Compound & Symmetry & Case & Functional & Remark & Result & lab value \\
\hline
Sc3Al2N5 (scandium aluminum nitride) & R-3m & - & PBE & - & cell volume per atom 10 Å³ per atom & - \\
NaH2OCl & Cmcm & at 1.5 GPa & PET-OMat-S (machine-learned potential) & - & cell volume per atom 14 Å³ per atom & - \\
In2GaAlSb4 (indium gallium aluminum antimonide) & Pm & - & PET-OMAD-S (machine-learned potential) & - & Voigt–Reuss–Hill shear modulus 21.86 GPa; E_VRH 56.43 GPa & - \\
Ti-Ir-Al compound TiIr2Al & P4/mmm & on the lattice of TiCo2Al & PBE & - & near-Fermi-level density of states (DOS, window half-width ≈ 0.2 eV) 0.808 states/eV per atom; Fermi-surface average of vF 3.149 10⁵ m/s; stiffness matrix element C11 599.1 GPa; stiffness matrix element C12 244.0 GPa; stiffness matrix element C13 445.9 GPa; stiffness matrix element C33 369.6 GPa & - \\
Fe-Co-Pt compound Fe2CoPt2 & I4mm & - & WC & - & net magnetization 1.6 μB per atom & - \\
HfNbO4 (hafnium niobium oxide) & Pc & - & PBE & - & near-Fermi-level density of states (DOS, window half-width ≈ 0.4 eV) 0.405 states/eV per atom & - \\
Sc4InAl2GaN8 & P2/m & - & HSE03 & - & computed direct gap Eg,dir 1.818 eV & - \\
HgAgBr2 (mercury silver bromide) & R3m & - & PBEsol & - & density 5.927 g/cc; nearest-neighbor distance averaged over all atoms 2.713 angstrom; a-axis length 4.428 angstrom; lattice parameter c 23.18 angstrom; average Hg-site bond length (4 nearest neighbors) 2.898 angstrom & - \\
Ge3Si & P-4m2 & +2% uniaxial strain along [001] & Tersoff (force field) & - & strain-induced change in total energy 3.059 meV/atom; uniaxial tensile stress (negative in compression) 2.244 GPa & - \\
GeBi2Te4 & - & nanosheet, -0.8% biaxial strain in its plane & MACE-MPA-0 (machine-learned potential) & - & strain-induced change in total energy 0.838 meV/atom; average in-plane stress (tensile positive) -0.718 N/m & - \\
GaB7P8 & Pmm2 & - & HSE06@PBE & - & computed direct gap Eg,dir 1.150 eV & - \\
NbWS2Se2 & - & nanosheet, -0.75% biaxial strain in its plane & r2SCAN+rVV10 & - & workfunction 5.8 eV & - \\
Cu3Fe3SSe5 & P3m1 & +3% biaxial strain in the (0001) plane & rev-vdW-DF2 & - & near-Fermi-level density of states (DOS, window half-width ≈ 0.4 eV) 0.757 states/eV per atom; near-EF spin polarization -26.97 %; max. atomic spin moment ms 3.154 Bohr magnetons; strain-induced change in total energy 14.05 meV/atom; average in-plane stress (tensile positive) 3.934 GPa & - \\
K2FeTe2O6 & C2/m & - & r2SCAN & - & computed Eg sampled on the k-grid (possibly larger than the full-zone gap, set to 0 when less than 0.1 eV) 1.08 eV & - \\
β-trisilicon tetranitride & - & -0.8% biaxial strain in the (0001) plane & PBEsol & without LO-TO splitting & highest-frequency Γ mode without LO–TO splitting 1053 cm⁻¹ & unstrained Si3N4 (P63/m): highest zone-centre phonon 1047 cm⁻¹ (Raman) \\
NbWMo2S5Se3 & - & nanosheet, -1% biaxial strain in its plane & PET-OMAD-S (machine-learned potential) & - & strain-induced change in total energy 2.717 meV/atom; average in-plane stress (tensile positive) -1.466 N/m & - \\
YLuTa2O8 (yttrium lutetium tantalum oxide) & P2 & - & SCAN & - & direction-averaged hole mass mh (harmonic mean) 1.968 m_e & - \\
Na3V2SbO6 & C2/m & - & PBE+U & - & max. atomic spin moment ms 2.620 Bohr magnetons & - \\
CdZn4S5 (cadmium zinc sulfide) & R3m & +2.25% uniaxial strain along [0001], other dimensions held & PET-MAD-S 1.6 (machine-learned potential) & - & strain-induced change in total energy 4.417 meV/atom; uniaxial tensile stress (negative in compression) 2.982 GPa & - \\
In2GaAl3N6 (indium gallium aluminum nitride) & P3m1 & at 10 GPa & PBE & - & a-axis length 3.217 angstrom; lattice parameter c 15.89 angstrom; density 5.415 g/cc; nearest-neighbor distance averaged over all atoms 1.916 angstrom; min. Ga–1NN distance 1.910 angstrom; maximum first-shell bond length around gallium 1.960 angstrom & - \\
Lu2CoTiO6 (lutetium cobalt titanium oxide) & Fm-3m & - & LDA (VWN) & - & density of states at the Fermi energy 0.251 states/eV per atom; near-EF spin polarization 77.54 %; max. atomic spin moment ms 0.713 Bohr magnetons & - \\
TiTaC2 (titanium tantalum carbide) & Pmmn & - & MACE-MPA-0 (machine-learned potential) & without LO-TO splitting & highest-frequency Γ mode without LO–TO splitting 679 cm⁻¹ & - \\
K2Ni3SbO8 & R-3m & - & PBEsol & - & near-Fermi-level density of states (DOS, window half-width ≈ 0.4 eV) 0.438 states/eV per atom; near-EF spin polarization 70.55 %; max. atomic spin moment ms 0.691 Bohr magnetons & - \\
rhombohedral barium metatitanate & - & +2.4% biaxial strain in the (0001) plane & PBE & - & lattice strain Δd/d0 of the (0001) planes -0.517 % & - \\
Pt2NBr & P-4m2 & - & MACE-MPA-0 (machine-learned potential) & doubtful: it relaxed to a cell whose proportions differ from the given one's by over 8% & cell volume per atom 17 Å³ per atom & - \\
Hg6PBi & P-6m2 & - & SCAN & - & computed bandgap energy 0.0 eV & - \\
TaNbSe5 & Pm & - & PBE & - & a-axis length 5.167 angstrom; unit-cell parameter b 5.009 angstrom; lattice parameter c 8.187 angstrom; density 5.521 g/cc; nearest-neighbor distance averaged over all atoms 2.517 angstrom; cell angle beta (conventional cell) 108.3 ° & - \\
GeSi2N4 & Cc & +1% uniaxial strain along [010], other dimensions held & GFN1-xTB (tight binding) & - & computed direct gap Eg,dir 3.508 eV & - \\
α-CsCl & Pm-3m & - & HSE06@PBE & - & computed direct gap Eg,dir 6.646 eV & band gap 8.3 eV \\
InGaS3 & - & sheet & HSE03 & - & computed direct gap Eg,dir 1.599 eV & - \\
SrAl2ZrO6 (strontium aluminum zirconium oxide) & Imm2 & - & PBE & - & formation energy -3.0 eV atom⁻¹ & - \\
Rh-Co compound RhCo7 & C2/m & -1% uniaxial strain along [001] & PBEsol & - & maximum first-shell bond length around cobalt 2.593 angstrom; mean transverse strain ε_trans 0.298 % & - \\